Computed values

compound & space group & case & theory & result & experiment \\
\hline
ordered HfSe1.5S0.5 & - & atomically thin sheet & hybrid DFT (HSE06) & calculated band gap 1.39 eV & - \\
Sb2S3 & C2/m, No. 12 & atomically thin sheet, 3 ML & PBE+D3(BJ) & mean distance to the nearest neighbour 2.511 Å; height between the outermost atoms 24.56 Å; mean spacing of the layers 8.978 Å & - \\
Ta3Ga2 & P4/mbm & - & DFT-PBEsol & density of states within about 0.2 eV of the Fermi level 0.316 states/eV per atom & - \\
wurtzite MgTe & - & - & PET-MAD-S 1.6 (machine-learned potential) & formation energy -1.08 eV per atom & formation enthalpy = -208 kJ/mol, or -1.08 eV/atom (powder, tabulated experimental enthalpy) \\
CoP & - & (001) thin film, approximately 11 Å thick, with As on the outermost P sites & DFT-PBE & calculated band gap 0.00 eV & - \\
Ga2AlAsSb2 & - & (010) thin film, t_film ≈ 9 Å, surface ∥ parent {100}_tet, P replacing the outermost As & TPSS & electron affinity 3.93 eV & - \\
sudovikovite (PtSe2) & - & atomically thin sheet, 1L & optB88-vdW & electron affinity 4.52 eV & - \\
CrB & Cmcm, No. 63 & W_Cr defect, on 1 of 12 sublattice sites & DFT (r2SCAN) & lattice constant a 2.931 Å; lattice constant b 7.865 Å; lattice constant c 2.921 Å; mean distance from the doped site to its 7 nearest neighbours 2.250 Å; change in volume per atom 2.546 % & - \\